Calculated properties

SevenNet-l3i5 (machine-learned potential) predicts that CoNiCu₂ (P4mm, No. 99) has a formation energy of 0.02 eV per atom.

DFT (PBEsol) predicts that CoCu (Pmmn, No. 59) has a formation energy of 0.11 eV per atom.

PET-OMAD-S (machine-learned potential) predicts that PbHgSSe (P-6m2) (remark: doubtful: it includes the strain energy of another functional's geometry) has a formation energy of -0.14 eV per atom.

PBE+U gives NaCoCrF₆ (P4₂nm, No. 102) a formation energy of -2.83 eV per atom.

MACE-MPA-0 (machine-learned potential) predicts that ordered Mg₀.₂Zn₀.₈O (Imm2, No. 44) has a formation energy of -1.81 eV per atom.

WC predicts that AuGaAl (F-43m, No. 216) has a formation energy of -0.31 eV per atom.

SevenNet-l3i5 (machine-learned potential) gives V₂NbN₃ (P-3m1, No. 164) a formation energy of -0.97 eV per atom.

When PtO2 (phase not stated) is measured, the formation enthalpy is -133.3 kJ/mol. DFT (PBE) gives PtO₂ (Fm-3m, No. 225) a formation energy of -0.04 eV per atom.

r2SCAN meta-GGA predicts that TaCrCN (P3m1, No. 156) has a formation energy of -0.36 eV per atom.

MACE-MPA-0 (machine-learned potential) gives SrAl₂TiO₆ (I-42m, No. 121) a formation energy of -2.94 eV per atom.

SevenNet-0 (machine-learned potential) gives ordered Hg₀.₅Zn₀.₅O (P3m1, No. 156) a formation energy of -0.79 eV per atom.

DFT-LDA gives CaAl₂ZrO₆ (R32, No. 155) (remark: doubtful: it includes the strain energy of another functional's geometry) a formation energy of -3.53 eV per atom.

DFT (PBEsol) predicts that HfWTi₂O₈ (Cmm2, No. 35) has a formation energy of -2.87 eV per atom.

DFT (PBE) predicts that PbHgSeTe (R3m, No. 160) has a formation energy of -0.22 eV per atom.

PET-OMAD-S (machine-learned potential) predicts that TiVRe (Imma, No. 74) has a formation energy of -0.24 eV per atom.

DFT (PBE) predicts that TaNbW2 (C2/c) has a formation energy of -0.06 eV per atom.

DFT (PBE) gives Ag5PdSn2 (Pmm2) a formation energy of -0.10 eV per atom.

PET-OMAD-S+D3(BJ) (machine-learned potential) predicts that Li₆SbBi (R-3m, No. 166) has a formation energy of -0.68 eV per atom.

DFT-LDA predicts that CdZn2O3 (P3m1) has a formation energy of -1.50 eV per atom.

DFT-LDA predicts that In₂GaAlN₄ (P1, No. 1) (P1 site ordering, fraction of unlike pairs = 56%) (remark: doubtful: it includes the strain energy of another functional's geometry) has a formation energy of -0.60 eV per atom.

revPBE gives PbSnZr₂O₆ (P4/mmm, No. 123) a formation energy of -2.39 eV per atom.

DFT-LDA predicts that VTiSi₂ (Cmmm, No. 65) has a formation energy of -0.48 eV per atom.

SevenNet-0 (machine-learned potential) predicts that Zn₄As₂S (P3m1, No. 156) has a formation energy of -0.23 eV per atom.

When NiSi (Pnma) is measured, the formation enthalpy is -86.3 kJ/mol. LAK predicts that NiSi (P6₃/mmc, No. 194) (remark: doubtful: it includes the strain energy of another functional's geometry) has a formation energy of 0.17 eV per atom.